lanthanum ferrite (LaFeO3) (R-3c) by DFT (PBEsol) (remark: doubtful) -> net spin moment 0.6 Bohr magnetons per atom; vs lab value: LaFeO3 (orthorhombic perovskite, Pnma): saturation moment per atom = 0.0088 μB (single crystal, in a saturating field, weak ferromagnetic moment of canted antiferromagnet, bulk)
CuGaCr2Se6 (copper gallium chromium selenide) (R3), +0.5% uniaxial deformation along [0001] by DFT (PBE) -> net spin moment 0.4 Bohr magnetons per atom
YBaCuFeO5 (P4mm), +1.5% uniaxial deformation along [001] by DFT-LDA -> net spin moment 0.4 Bohr magnetons per atom
Cs2VPbI6 (cesium vanadium lead iodide) (Fm-3m) by revPBE -> net spin moment 0.3 Bohr magnetons per atom
Mn6AgZnN2 (manganese silver zinc nitride) (P4/mmm), +1% uniaxial deformation along [110] by DFT-LDA -> net spin moment 0.9 Bohr magnetons per atom
MnVAsSb (P3m1), at 2 gigapascals by r2SCAN meta-GGA -> net spin moment 1.1 Bohr magnetons per atom
intermetallic Fe2PdNi (P4/mmm), (001) biaxial strain, ε = +3% by DFT (PBEsol) -> net spin moment 1.6 Bohr magnetons per atom
VAsCl (P3m1), (0001) biaxial strain, ε = +3% by r2SCAN meta-GGA -> net spin moment 0.3 Bohr magnetons per atom
TiVO4 (titanium vanadium oxide) (Cmmm) by DFT-LDA -> net spin moment 0.2 Bohr magnetons per atom
Y2MnSe4 (P3m1), at 1.5 GPa by DFT (PBE) -> net spin moment 0.7 Bohr magnetons per atom
MoReS3Te (P3m1) by PBE+D3(BJ) -> net spin moment 0.0 Bohr magnetons per atom
L10 iron palladium, spin-polarized, FM by DFT (PBE) -> net spin moment 1.6 Bohr magnetons per atom; vs lab value: FePd (alloy, Fm-3m): saturation moment per atom = 1.685 μB (magnetic induction)
intermetallic CoNiCu2 (Pmm2) by WC -> net spin moment 0.5 Bohr magnetons per atom
WReSe4 (P-6m2) by DFT-LDA -> net spin moment 0.0 Bohr magnetons per atom
nickel gallate (NiGa2O4) (I4/mmm) by r²SCAN+rVV10 -> net spin moment 0.2 Bohr magnetons per atom
CrMnPBi (P3m1) by DFT (PBE) -> net spin moment 1.2 Bohr magnetons per atom